IrBr2I2 (space group Cmmm) was studied in r2SCAN+D3(BJ), where its calculated VBM–CBM gap equals 0.00 eV.
VNb2Pt2S10 (space group P-3m1, trigonal) was studied in rev-vdW-DF2, where its density of states N(E) averaged over approximately EF ± 0.4 eV equals 0.416 states/eV per atom, its spin polarisation in the vicinity of the Fermi level equals 25.59 % and its largest on-site spin moment equals 1.091 μB.
Within WC, In2Al4N3As3 (space group P3m1, trigonal) (shear strain of +4.5% between the [0001] and [1-100] directions) is found to have a density of states N(E) averaged over approximately EF ± 0.4 eV of 0.097 states/eV per atom.
RbCoGaF6 (space group P312, trigonal) was studied in PBEsol+DMFT, where its highest long-lived on-site d-electron moment in the paramagnetic (PM) phase equals 2.929 μB and its maximum instantaneous local moment of a d shell equals 2.941 μB.
Within HSE06+D3(BJ), C14H10B2Cl4O4 (space group P-1) is found to have a calculated VBM–CBM gap of 3.78 eV.
Within DFT (r2SCAN), V3Fe4 (space group I4/mmm) (-2% biaxial strain in the (001) plane) (remark: doubtful) is found to have a density of states N(E) averaged over approximately EF ± 0.2 eV of 0.451 states/eV per atom, a spin polarisation in the vicinity of the Fermi level of -1.14 % and a largest on-site spin moment of 2.340 μB.
MnNiS2O8 (space group P-3m1) was studied in HSE12s (remark: doubtful), where its direction-averaged hole mass mh (harmonic mean) equals 2.232 mₑ.
Pb3Mg2S5 (space group R3m) was studied in r2SCAN+rVV10, where its mass density equals 5.393 g/cm³, its average nearest-neighbor distance equals 2.582 Å, its unit-cell edge length a equals 4.069 Å, its cell length c equals 53.50 Å and its ⟨d⟩ from the Mg site to its 4 NNs equals 2.478 Å.
PtPd3Ni2Si3 (space group Amm2, orthorhombic) was studied in PET-OMat-S (machine-learned potential), where its K0 equals 180 GPa.
Within PET-OMAD-S (machine-learned potential), LiZrPd2 (space group P63/mmc, hexagonal) is found to have a ΔHf of -0.59 eV per atom.
VNi5Cu2 (space group I4/mmm, tetragonal) (biaxial ε∥ = +2.4%, (001) plane) was studied in DFT-PBEsol, where its density of states N(E) averaged over approximately EF ± 0.2 eV equals 0.643 states/eV per atom, its energy difference ΔE with respect to the unstrained lattice equals 7.371 meV per atom and its mean in-plane stress σ∥ (positive = tensile) equals 4.421 GPa.
Within DFT (r2SCAN), SnSi5 (space group P3m1, trigonal) is found to have a density of states N(E) averaged over approximately EF ± 0.4 eV of 0.081 states/eV per atom.
YRh2Al2 (space group I4/mmm, tetragonal) (in the YCo2Al2 lattice) was studied in DFT-PBEsol, where its K0 equals 211 GPa.
BaMoSe3 (space group P63/mmc, hexagonal) (under 3 GPa) was studied in hybrid DFT (HSE06), where its net magnetic moment μ equals 0.32 μ_B/atom.
Within DFT-PBEsol, KCdCO3F (space group P-6m2) is found to have an atomic volume of 14.0 Å³/atom. Measurements on KCdCO3F (P-6m2) find a volume of 14.44 Å³/atom (293 K, diffraction).
Within DFT (r2SCAN), ScSb2 (space group P4/nmm) is found to have a density of states N(E) averaged over approximately EF ± 0.4 eV of 0.558 states/eV per atom, a G_Hill of 16.31 GPa, a Young's modulus E in the Hill approximation of 45.41 GPa, an elastic stiffness constant C11 of 117.0 GPa, an elastic stiffness constant C12 of 66.54 GPa and an elastic stiffness constant C13 of 34.77 GPa.